{"formula": "rhombohedral O₄PaY", "sg": "R3̄m", "case": "(0001) slab", "xc": "r2SCAN meta-GGA", "E_ads of H₂O (r2SCAN) [eV]": -0.62}
{"formula": "trigonal Cu₉Li₁₇NaSn₉", "sg": "P3m1", "xc": "r2SCAN+rVV10", "ρ [g/cc]": 5.32, "energy relative to the most stable decomposition products [meV per atom]": 21, "cohesive energy (E_coh) [eV/atom]": 3.00, "D(EF) [per eV per atom]": 0.26}
{"formula": "cubic C₃Hf₄O", "sg": "Pm3̄m", "xc": "DFT (PBEsol)", "atomic volume [A^3/atom]": 12.0}
{"formula": "WMnFeAl", "sg": "F-43m", "xc": "r2SCAN meta-GGA", "ρ [g/cc]": 10.85, "energy relative to the most stable decomposition products [meV per atom]": 88, "cohesive energy (E_coh) [eV/atom]": 4.95}
{"formula": "fcc lanthanum", "xc": "r2SCAN+rVV10", "elongation of the Wulff shape": 1, "flatness of the minimum-surface-energy crystal shape": 1, "mean specific surface energy of the Wulff polyhedron [J m⁻²]": 0.89, "formation energy of a 5 nm nanoparticle [eV/atom]": 0.256, "equilibrium crystal shape (ECS) sphericity Ψ": 0.96}
{"formula": "hexagonal O₈SiSn₆", "sg": "P6₃mc", "xc": "HSE06 with spin-orbit coupling where it matters, at 300 K", "n-type DOS effective mass md* at the HSE06 level [m0]": 1.00}
{"formula": "hexagonal Ge₂MoN₄", "sg": "P6₃/mmc", "xc": "r2SCAN meta-GGA", "ΔHf [eV/atom]": -0.35}
{"formula": "orthorhombic GeNi₈Si₁₂Zn₃", "sg": "Imm2", "xc": "r2SCAN meta-GGA", "K0 [GPa]": 160}
{"formula": "tetragonal AgIn₂Th₅", "sg": "I4/mcm", "case": "(111) slab", "xc": "r2SCAN meta-GGA", "specific surface energy [J m⁻²]": 1.09}
{"formula": "Li3CaLuSiN4", "sg": "C2/m", "xc": "r2SCAN meta-GGA", "modulus of elasticity in shear [GPa]": 105, "Young's modulus E [GPa]": 245}
{"formula": "hexagonal CMoRe", "sg": "P6₃mc", "xc": "r2SCAN meta-GGA", "modulus of elasticity in shear [GPa]": 154, "Young's modulus E [GPa]": 404}
{"formula": "tetragonal Ge₆Ir₈PbSi₂Sr₂Th", "sg": "P4mm", "xc": "r2SCAN meta-GGA", "modulus of elasticity in shear [GPa]": 63, "Young's modulus E [GPa]": 163}
{"formula": "Mg3ZnO4", "sg": "Cmmm", "xc": "evGW0 from r2SCAN", "lowest direct quasiparticle bandgap at the evGW₀ level [eV]": 6.25}
{"formula": "trigonal O₉Pb₃TiZr₂", "sg": "P3m1", "xc": "r2SCAN+rVV10", "electron DOS mass [m0]": 4.15, "hole DOS mass [m0]": 2.00, "smallest splitting between the lowest and next conduction bands near the conduction band minimum [eV]": 0.00, "effective electron mass mn* in the direction of lowest mass [m0]": 1.78, "heaviest principal electron mass [m0]": 2.04, "energy of the lowest opposite-spin conduction state above the conduction band minimum [eV]": 0.00}
{"formula": "tetragonal vanadyl molybdate", "sg": "P4/n", "xc": "r2SCAN+U+rVV10", "calculated Eg^dir [eV]": 1.81, "measured": "band gap 1.6 eV (photoacoustic spectroscopy)"}
{"formula": "cubic LiSbSe₂", "sg": "Fd3̄m", "case": "(210) slab", "xc": "r2SCAN+rVV10", "specific surface energy [J m⁻²]": 0.38}